DFT results

Within Boltzmann equation in PBEsol, CaSiTeO6 (space group P312, #149) (temperature: 300) is found to have an isotropic average of κph at T = 300 K from the Peierls-Boltzmann equation at the PBEsol level of 11.91 W/(m·K), a smallest principal value of the PBEsol BTE lattice thermal conductivity tensor at 300 K of 5.47 W/(m·K), a lattice thermal conductivity anisotropy κ_max/κ_min at 300 K (PBEsol, BTE) of 2.76, an average phonon linewidth-to-frequency ratio at 300 K from the Boltzmann transport equation with PBEsol of 0.93 % and a relative contribution of phonon coherences to the lattice thermal conductivity at 300 K (BTE, PBEsol) of 1.44 %.
Within DFT-r2SCAN, Pd6BeSb2 (space group P-62m, #189) is found to have a net magnetization of 0.0 μB/atom.
Within Boltzmann transport at a constant relaxation time (r2SCAN's bands fitted to HSE06's, with spin-orbit coupling), Zn3MoN4 (space group Pmn21) (temperature: 900, bands: hse06, doping: 19) is found to have a CRTA Seebeck coefficient α at nh = 10¹⁹ cm⁻³ and T = 900 K of 533 uV/K, a hole conductivity effective mass at 900 K and a carrier concentration of 10¹⁹ cm⁻³ of 2.34 mₑ, a Nv*K* for 10¹⁹ holes/cm³ at T = 900 K of 0.8, a maximum p-type power factor at 900 K (τ = 10 fs) of 27.8 μW/(cm K²), a peak thermoelectric power factor (PF) for holes along the most favourable axis at 900 K with a constant relaxation time of 10 fs of 33.8 μW/(cm K²) and a thermoelectric power factor (PF) anisotropy ratio, best/worst axis, with hole doping optimised for the best axis (T = 900 K) of 1.7.
Within r2SCAN+U, nickel orthosilicate spinel (remark: without LO-TO splitting) is found to have a top zone-centre optical mode of 838 1/cm. Experiment gives it a highest zone-centre phonon of 848 cm⁻¹ (Raman).
Within isotropic Eliashberg theory in PBEsol, MnP-type palladium monosilicide (space group Pnma, #62) is found to have a superconducting transition temperature from isotropic Eliashberg theory of 0.0 K. Measurements on it find a superconducting temperature of 0.93 K (B31).
Within r2SCAN+U, ZnCrF5 (space group P-1) is found to have a crystallographic density Dx of 4.17 g cm⁻³ and a formation energy with respect to competing phases of 47 meV per atom.
Within DFT-r2SCAN, Co2ZnSi (space group P4/mmm, #123) is found to have a bandwidth of hyperbolic dispersion of 0.00 eV, a C*ab of 6, a CIELAB L* of 77, a color coordinate a* of 2, a b* of 6 and a minimum plasma energy over polarizations of 4.19 eV.
Within rev-vdW-DF2, LiC2O2 (space group C2/m, #12) is found to have a crystallographic density Dx of 1.89 g cm⁻³ and a formation energy with respect to competing phases of 276 meV per atom.
LiBiSn3Te5 (space group R3m, #160) was studied in DFT-HSE06 (remark: without spin-orbit coupling), where its computed band gap Eg equals 0.5 eV.
The (11-3) facet of Ti5NbC3 (space group C2/m, #12) was studied in r2SCAN+rVV10, where its surface energy σ equals 2.3 J/m^2.
Within DFT-r2SCAN, Ca2HgTl (space group Fm-3m, #225) is found to have an rms group velocity of electrons at the Fermi energy of 8.94 10⁵ m/s, a plasma energy along the a direction of 6.20 eV, a b-axis plasma energy ħω_p of 6.20 eV and a plasma frequency along the c axis of 6.20 eV.
Within phonons alone in r2SCAN, at 300 K, Sc8As4S3 (space group R-3m, #166) (spin-orbit: if heavy) is found to have a resistivity due to phonon scattering at 300 K, calculated with the r2SCAN functional and any correction for spin-orbit interaction of 44.18 μΩ·cm and an electronic mean free path ℓ at T = 300 K from r²SCAN, with any spin–orbit coupling correction included of 6.1 nm.